DFT results

Bi2Te3 in R-3m; PBE+D3; theoretical band gap: 0.30 eV; vs lab value: band gap = 0.13 eV (tetradymite-type, 300 K)
tetragonal ScTaO4 in I-4m2, uniaxially strained by +3% along [100]; DFT-LDA; theoretical band gap: 2.57 eV
hexagonal TaNbVN3 in P-6, -3% biaxial strain parallel to (0001); revTPSS; theoretical band gap: 0.00 eV
GaAlS3 in Cc, -0.75% biaxial strain in the (001) plane; PBE0@PBE; theoretical band gap: 4.10 eV
YIn4N5 in I4/m, -0.75% biaxial strain in the (001) plane; r²SCAN; theoretical band gap: 1.01 eV
2H-GaS, starting from the P63/mmc structure; HSE06@PBE; theoretical band gap: 2.24 eV; vs lab value: band gap = 2.5 eV
CaCdO2 in P4/mmm, +2.4% biaxial strain in the (001) plane; HSE06@PBE; theoretical band gap: 1.47 eV; vs lab value: unstrained Cd0.5Ca0.5O (alloy, Fm-3m): optical gap = 2.83 eV
orthorhombic Ba2TiSnO6 in Pmm2, in the Pb2TiSnO6 lattice; GGA-PBEsol; theoretical band gap: 2.41 eV
SnSi5C6 in C2, +2.4% biaxial strain in the (100) plane; HSE06@PBE; theoretical band gap: 2.27 eV
orthorhombic B2NP in Cmm2; rSCAN; theoretical band gap: 0.78 eV
trigonal Ge2Y2Te5 in P-3m1, uniaxially strained by -1.5% along [1-100]; rev-vdW-DF2; theoretical band gap: 0.89 eV
monoclinic ordered LaCl1.5Br1.5 in Pm; GW (G₀W₀@PBE) (remark: doubtful); theoretical band gap: 7.76 eV